DFT results

Q: What does AM05 give for SnSi2 (I41/amd)?
A: The volume is 24 Å³/atom.

Task: estimate the HSE06 result for NaBrF2 (P63/mmc).
Answer: calculated smallest direct gap 3.289 eV and hole mass (harmonic mean over directions) 1.336 m_e

Q: What does PBEsol give for NbSi2C3 (#119)?
A: The formation energy is 0.1 eV/atom.

Q: What does N12 give for Al4AsSbBi2 (P2/m) (at 1 GPa)?
A: The volume is 22 Å³/atom.

Task: estimate the HSE06 result for Sr2P2O2S3 (#12).
Answer: calculated band gap 1.5 eV

Task: estimate the rMS-RPBEl result for Ir2SrB2 (#70).
Answer: volume 15 Å³/atom
Measurements on it find a volume of 15.19 Å³/atom (diffraction).

Task: estimate the r2SCAN+SOC result for V10TiZr (#12).
Answer: formation energy 0.1 eV/atom

Q: What does PET-OMAD-S (machine-learned potential) give for MgSrS2 (#123)?
A: The volume is 23 Å³/atom.

Task: estimate the SCAN result for Al3BP4 (Pmm2).
Answer: volume 18 Å³/atom

Q: What does DD-RSH-CAM give for Zn3HgS2Se2 (#38)?
A: The calculated smallest direct gap is 1.991 eV.

Task: estimate the PBEsol result for Zn5MgTeSSe4 (#8).
Answer: hole mass (harmonic mean over directions) 0.404 m_e, shear modulus (Hill average) 24.14 GPa, Young's modulus (Hill average) 63.80 GPa, highest zone-centre vibration of the computed cell 356.5 cm⁻¹, energy of mixing from MgZn5S2Se4 and MgZn5Te2Se4 in the Cm structure 19.59 meV/atom and Poisson's ratio (Hill average) 0.321

Task: estimate the r2SCAN+D3(BJ) result for GaInS3 (#36) (uniaxial strain ε = -1% along [100]).
Answer: energy relative to the unstrained cell 0.730 meV/atom and uniaxial stress, positive in tension -1.056 GPa

Task: estimate the r2SCAN result for TiCs2Br5I (#107) ((110) in-plane biaxial strain of +0.5%).
Answer: volume 37 Å³/atom

Task: estimate the PBE0@PBE result for GaBNP (#156) ((0001) in-plane biaxial strain of -1.2%).
Answer: calculated band gap 2.1 eV

Task: estimate the r2SCAN+D3(BJ)-ATM result for KRbLaYTe4 (P2/m).
Answer: mean electronic relative permittivity 5.682 and long-wavelength refractive index (mean over directions) 2.384

Q: What does HSE06 give for tin(IV) selenide (SnSe2) (#60)?
A: The volume is 26 Å³/atom.
Measurements on SnSe2 (P-3m1) find a volume of 25.74 Å³/atom (diffraction).